| Compound | Symmetry | System | Method | Remark | Result | observed |
|---|---|---|---|---|---|---|
| MgCdTe2 | P3m1, trigonal | under biaxial strain of +1.5% in the (0001) plane | DFT-PBEsol | doubtful | static dielectric constant ε_0 9.7 | - |
| perovskite cesium cadmium fluoride | - | under uniaxial strain of +2.4% in the [001] direction | PBE+D3 | - | computed band gap 3.26 eV | - |
| ScGaN2 | P3m1 | - | DFT-PBE | without LO-TO splitting | ω_max(Γ) 601 cm-1 | - |
| GeSiO4 | Cmmm | - | DFT-PBEsol | - | conduction-band effective mass 0.34 m₀ | - |
| ScGa2AlO6 | P-6m2, hexagonal | - | DFT-r2SCAN | - | harmonic average of the effective mass of holes over crystal directions 0.800 m₀ | - |
| ZrSn3S4Se4 | P3m1, trigonal | - | DFT-PBEsol | doubtful: it includes the strain energy of another functional's geometry | enthalpy of formation -0.64 eV per atom | - |
| Al2SbBi | P-4m2, tetragonal | - | SevenNet-l3i5 (machine-learned potential) | - | enthalpy of formation -0.05 eV per atom | - |
| Li2Ca4ZnCd | R-3m | - | DFT-PBEsol | - | enthalpy of formation -0.14 eV per atom | - |
| Ag3PO4 (silver orthophosphate) | C2/c, monoclinic | under biaxial strain of +2% in the (010) plane | HSE06@PBE | - | computed min. direct gap 2.089 eV | - |
| AlB2-type scandium diboride | - | under 6 GPa | MACE-MPA-0 (machine-learned potential) | - | cell volume per atom 9.7 Å³ per atom | ScB2 (P6/mmm) at ambient pressure: volume = 10.08 Å³/atom (diffraction) |
| Mn2SSe | C2/m | +1.6% uniaxial strain along [001], other dimensions held | DFT (LDA) | - | highest spin moment of any atom 3.886 Bohr magnetons; harmonic average of the effective mass of holes over crystal directions 0.223 m₀ | - |
| AgCuAl2 | R3m | -1% biaxial strain in the (11-20) plane | DFT-PBE | - | perpendicular strain ε_⊥ along the (11-20) normal 0.965 % | - |